With a fit to the RPA's screening (on r²SCAN's bands), we obtain for KSnCl₃ (Pnma) an inverse screening length μ of 1.22 Å⁻¹.

Calculations on CaPd3 (R-3m) with r²SCAN yield a formation energy per atom of -0.57 eV per atom.

With r²SCAN, we obtain for ScAlCO (P6₃mc) a mean atomic volume of 11.6 Å3/atom. In experiments on ScAlCO (R-3m), the volume is 11.55 Å³/atom (293 K, diffraction).

With HSE (33% exact exchange) with charged-cell correction, we obtain for ZnO, doped with 10^20 cm⁻³ Li, grown at 1300 °C with anion share 1 and 10^−0.3 bar of hydrogen, annealed at 430 °C (remark: hydrogen from H2 or its compound with the anion, whichever gives it the lower chemical potential) an acceptor ionization energy of 0.499 eV.

Calculations on K₃Au₅In (Imma) with r²SCAN+rVV10 yield a mean atomic volume of 25.4 Å3/atom. Experiment gives K3Au5In (Imma) a volume of 25.80 Å³/atom (293 K, diffraction).

Calculations on the (010) surface of Nb2Sn5 (C2/m) with r²SCAN+rVV10 yield a work function of 4.41 eV.

Calculations on interstitial hydrogen (Hᵢ) in PrAgAl₃ (I4mm) with r²SCAN (remark: 4f moments left out) yield a H–host binding energy for a single guest atom of -0.31 eV, a relaxation volume Ω_rel of an interstitial hydrogen atom of 2.1 Å³ and a change in total magnetization of the cell upon insertion of one H atom of 0.00 Bohr magnetons.

Calculations on GaAs–GaP mixed crystal with 40% GaP and Be impurities at a density of 10^18.5 cm⁻³ (growth conditions: 1000 °C, anion share 0.25) with HSE (33% exact exchange) defect energies in mass action yield a log₁₀ of the valence-band hole concentration in cm⁻³ of 18.50 and a chemical potential excess over saturation of -0.563 eV.

With r²SCAN, we obtain for NaNb3O3 (Pm-3m) a mean atomic volume of 11.7 Å3/atom.

Calculations on ZnTe containing 10^19 Li atoms/cm³, grown at 900 °C and anion richness 1 (0 = anion-poor, 1 = anion-rich) with VASP (PBEsol) yield a log₁₀ of the valence-band hole concentration in cm⁻³ of 19.41, an acceptor ionization energy of 0.0447 eV and a chemical potential excess over saturation of -0.597 eV.

Calculations on LiNb₃O₄ (P-4m2) with r²SCAN yield a formation energy per atom of -1.87 eV per atom.

With r²SCAN, we obtain for Rb₅GdO₄ (Pmmn) a mean atomic volume of 25.4 Å3/atom.

Calculations on Li₃RhF₆ (R3) (start: r²SCAN) with G₀W₀@r²SCAN yield a smallest vertical quasi-particle gap at the G₀W₀ level with an r²SCAN reference of 6.51 eV and a G₀W₀/r²SCAN gap difference E_g(direct) − E_g(fundamental) of 0.00 eV.

Calculations on the (111) surface of OsAl (Pm-3m) with r²SCAN yield a surface energy σ of 2.69 J m-2.

With r²SCAN+U, we obtain for BaFeO3 (R3m) a formation energy per atom of -2.21 eV per atom.

With r²SCAN, we obtain for Al2O3: α-Al2O3 with 1 Ga and 1 O added, and 1 Al removed, structure bb6ce8 an energy relative to the starting structure of -0.36 eV.

With r²SCAN, we obtain for Hf2SnN MAX phase (P63/mmc) a mean atomic volume of 16.6 Å3/atom.

With DD-r²SCANH with spin-orbit coupling, we obtain for BaBiO2Cl (Cmcm) a calculated energy band gap of 5.10 eV. Experimentally, it has a band gap of 3.71 eV (powder, UV-vis diffuse reflectance).

Calculations on SnS:Na,Ge ([Na] = 10^19.43 cm⁻³, [Ge] = 10^20.7 cm⁻³) grown at 200 °C with anion share 1 with VASP (PBEsol with hybrid band edges) yield a log₁₀ of the valence-band hole concentration in cm⁻³ of 19.43, a base-10 logarithm of the equilibrium solubility in cm⁻³ of 18.54 and a chemical potential excess over saturation of 0.119 eV.

Calculations on BaTa₂O₆ (P-31m) with r²SCAN yield a mean atomic volume of 15.7 Å3/atom.

Calculations on the (001) surface of Pt5Au (P4/mmm) with PET-MAD yield a H₂ dissociation final-state energy E_FS (adjacent fragments, ML potential energies and geometries) of -1.21 eV.

With r²SCAN, we obtain for TiN: the TiN(001) surface with 1 O and 2 H added, and 1 Ti removed, structure f1c886 an energy relative to the starting structure of -0.87 eV.

Calculations on Nb₃WB₄ (Amm2) with r²SCAN yield a net magnetization of 0.00 Bohr magnetons per atom.

Calculations on ThZrN₂ (R-3m) with r²SCAN yield a theoretical density of 10.17 g/cm^3, an energy above the lowest-energy combination of other phases of 41 meV per atom, a cohesive energy (E_coh) of 7.08 eV per atom and a density of states at the Fermi level of 0.31 per eV per atom.